DFT results

- In₂Ga₃AlN₆ (Cm, #8): PBEsol mean electron mass 0.13 electron masses
- InGaSSe, two-dimensional crystal, uniaxially strained by +1% along a shortest lattice vector: PBE mean electron mass 0.20 electron masses
- Sc₂GaAlO₆ (R3, #146): PBE (remark: without LO-TO splitting) top optical phonon 645 cm⁻¹
- Hf₃TiN₄ (Pm3̄m, #221): r2SCAN bulk modulus 289 GPa
- Ag5CrNi4O10 (P-1): PBE+U net moment 0.45 μB per atom
- Fe₂Co₃Pt (Cmmm, #65), -2% uniaxial deformation along [001]: EAM (force field) volume 11.4 Å³ per atom
- Al₂AsSb (P4̄m2, #115): PBE0 calculated band gap 2.56 eV
- Cs2RuCl6 (Fm-3m): TPSS net moment 0.22 μB per atom
- BaSnGe₃O₉ (P6̄c2, #188): WC hole mass (harmonic mean over directions) 4.044 m_e
- AlB2N3 (C2/m), at 1 GPa: r2SCAN+rVV10 calculated smallest direct gap 3.483 eV
- Cs₂YAgF₆ (Fm3̄m, #225), under biaxial strain of +4.5% in the (110) plane, other dimensions fixed: r2SCAN calculated band gap 3.87 eV
- MgPbO₂ (P4mm, #99): LDA (remark: doubtful: it includes the strain energy of another functional's geometry) energy of formation -1.93 eV per atom
- NbSiC₂ (P3m1, #156): PET-OMat-S (machine-learned potential) elastic constant C44 19.51 GPa, Poisson's ratio (Hill average) 0.363
- In3AlO6 (R3), +2.4% biaxial strain in the (10-10) plane: PBE0@PBE calculated band gap 3.53 eV
- SnSi₅C₆ (P31m, #157): GFN1-xTB (tight binding) mean electron mass 0.61 electron masses
- PbSiC₂ (Pmm2, #25), under 1.5 GPa pressure: revTPSS density of states within about 0.2 eV of the Fermi level 0.305 states/eV per atom, mean Fermi velocity 8.297 10⁵ m/s
- InBPAs (P3m1, #156): PET-MAD-S 1.6 (machine-learned potential) volume 19.3 Å³ per atom
- Na2HgO2 (I4/mmm), +0.8% biaxial strain in the (001) plane: GLLB-SC mean electron mass 0.76 electron masses
- InAs (indium monoarsenide), (001) in-plane biaxial strain of -2%: HSE06 (remark: doubtful: it includes the strain energy of another functional's geometry) energy relative to the unstrained cell 7.784 meV/atom
- TiMo (Cmmm): PBE volume 16.0 Å³ per atom
- Rb₂MnTe₂ (Ibam, #72), under biaxial strain of -2.25% in the (001) plane, other dimensions fixed: PET-OMat-S (machine-learned potential) energy relative to the unstrained cell 5.049 meV/atom, mean in-plane stress, positive in tension -0.946 GPa
- MgSn₂Zn₅Te₈ (P3m1, #156): PBEsol hole mass (harmonic mean over directions) 0.456 m_e
- HgZnSe2 (P3m1): PBEsol lattice constant a 4.145 Å, lattice constant c 6.876 Å, density 6.880 g/cm³, mean distance to the nearest neighbour 2.503 Å, shortest distance from Se to its first shell of neighbours 2.442 Å, longest distance from Se to its first shell of neighbours 2.628 Å
- ε-indium(II) selenide, (0001) in-plane biaxial strain of +2%: PBE+D3(BJ) strain normal to the (0001) plane -1.698 %
- B3PSb2 (P3m1), -1% biaxial strain in the (0001) plane: LDA calculated smallest direct gap 1.199 eV
- TaWSi₄ (Cmmm, #65), -2.25% uniaxial deformation along [001]: PBE density of states within about 0.2 eV of the Fermi level 0.240 states/eV per atom
- SnSSe, two-dimensional crystal: r2SCAN (remark: doubtful) ionization potential 5.92 eV
- wurtzite ZnTe (P63mc): PBEsol volume 28.0 Å³ per atom [observed: volume = 27.59 Å³/atom (diffraction)]
- Mn₃CoCu₂Al₆ (P4/mmm, #123), under 10 GPa pressure: PBEsol change in volume -6.036 %
- Ti5Mo2C3N4 (Cm), -3% biaxial strain in the (001) plane: PBE density of states within about 0.4 eV of the Fermi level 0.381 states/eV per atom
- Ti₂Ta₃Nb₃C₄ (P3m1, #156): PW91+SOC (remark: doubtful) density of states within about 0.4 eV of the Fermi level 0.580 states/eV per atom
- Au₈O₃S (P4̄2m, #111): PBEsol0 calculated band gap 2.33 eV